First-principles data

| Crystal | Symmetry | Case | Theory | Remark | Result | measured |
|---|---|---|---|---|---|---|
| Ru4Pt2NiAl7 | P4mm | -2.4% uniaxial strain along [110] | r2SCAN | - | unit cell dimension a 2.991 Å; c-axis lattice parameter 20.62 Å; calculated density 9.381 g/cm^3; mean nearest-neighbor separation 2.517 Å; minimum distance from Ru to its nearest neighbors 2.487 Å; maximum first-shell bond length around ruthenium 3.003 Å | - |
| B3PAsSb | P3m1 | - | PET-MAD-S 1.6 (machine-learned potential) | - | V/N 14.4 Å3/atom | - |
| TaWCN | P4/mmm | - | PET-OMat-S (machine-learned potential) | - | c44 89.07 GPa; polycrystalline Poisson's ratio ν (Hill average) 0.336; longitudinal wave speed c_L in a polycrystal 5.671 km s⁻¹; shear sound speed (polycrystalline) 2.818 km s⁻¹; Debye temperature Θ_D from the average sound velocity 426.8 K | - |
| β-Cu2HgI4 | - | +2.4% biaxial strain in the (100) plane | r²SCAN+D3(BJ) | - | effective mass of electrons 0.24 m_0 | - |
| SrCdF4 | P4/mmm | - | PBEsol | - | calculated density 5.301 g/cm^3; mean nearest-neighbor separation 2.383 Å; unit cell dimension a 3.932 Å; c-axis lattice parameter 5.593 Å; ⟨d_NN⟩ (Cd site, 8-fold coordination) 2.369 Å | - |
| Ge4SSe2Te | Pm | +1% biaxial strain in the (001) plane | LDA | - | orientationally averaged effective hole mass (harmonic average) 0.603 m_0 | - |
| InSbSe3 | - | freestanding sheet | HSE06@PBE | - | calculated energy band gap 1.16 eV | - |
| AgCuS | P4/nmm | at 8 GPa | SevenNet-0 (machine-learned potential) | - | V/N 15.1 Å3/atom | AgCuS (Pmc21) at ambient pressure: volume 17.58 Å³/atom (13 K, diffraction) |
| AgInO | P4/mmm | at 2.5 GPa | PBE | doubtful | density of states within about 0.2 eV of the Fermi energy 0.159 states/eV per atom | - |
| CoNiSi4 | P4/mmm | -1.5% uniaxial strain along [001] | PET-MAD-S 1.6 (machine-learned potential) | - | V/N 12.6 Å3/atom | - |
| Ca3NCl3 | Pm-3m | - | LDA (VWN) | - | calculated direct gap E_g,dir 1.303 eV | - |
| Pb4CI4 | I4/mmm | - | PET-MAD-S 1.6 (machine-learned potential) | - | VRH shear modulus G 9.05 GPa; Hill-averaged Young's modulus 24.94 GPa; c11 47.68 GPa; c12 22.94 GPa; c13 29.20 GPa; c33 46.95 GPa | - |
| ordered Zn0.75Hg0.25S | P3m1 | - | PBEsol | - | V/N 20.7 Å3/atom | - |
| wurtzite BAs | P63mc | - | GW (G0W0 from LDA) | - | calculated direct gap E_g,dir 2.671 eV | BAs (zinc blende, F-43m): smallest direct gap 4.12 eV (300 K, spectroscopic ellipsometry) |
| ZrSi3Ge4 | P3m1 | - | PBE | doubtful | density of states within about 0.2 eV of the Fermi energy 0.157 states/eV per atom | - |
| ordered PbI0.25Cl1.75 | Pm | - | HSE06@PBE | - | calculated direct gap E_g,dir 3.916 eV | - |
| Ti2CdP2 | P4mm | at 10 GPa | PBEsol | - | density of states within about 0.2 eV of the Fermi energy 0.875 states/eV per atom | - |
| RuFe2Pt | P4/mmm | +1% biaxial strain in the (001) plane | PBEsol | - | V/N 12.9 Å3/atom | - |
| Na2TeO3 | Pma2 | +1.5% uniaxial strain along [100] | r2SCAN | doubtful: it includes the strain energy of another functional's geometry | strain energy per atom 2.203 meV per atom | - |
| Hf2ZrS3Se3 | P3m1 | -0.75% biaxial strain in the (0001) plane | r²SCAN+D3(BJ) | - | unit cell dimension a 3.668 Å; c-axis lattice parameter 18.15 Å; calculated density 6.137 g/cm^3; mean nearest-neighbor separation 2.595 Å; minimum distance from Hf to its nearest neighbors 2.532 Å; maximum first-shell bond length around hafnium 2.658 Å | - |
| KCs3BrICl2 | P4/mmm | - | PBEsol | - | V/N 44.4 Å3/atom | - |
| In2Te3 | Imm2 | - | PBEsol0 | - | calculated energy band gap 1.20 eV | In2Te3 (defect zincblende, F-43m): band gap 1.12 eV |
| In2GaAlAs4 | Pmm2 | - | PBEsol | doubtful: the gap is so narrow that the bands may be inverted | orientationally averaged effective hole mass (harmonic average) 0.052 m_0 | - |
| 24R-SiC | - | +2.4% uniaxial strain along [1-100] | non-SCC DFTB (tight binding) | - | strain energy per atom 7.618 meV per atom; uniaxial stress (tension positive) 9.071 GPa | - |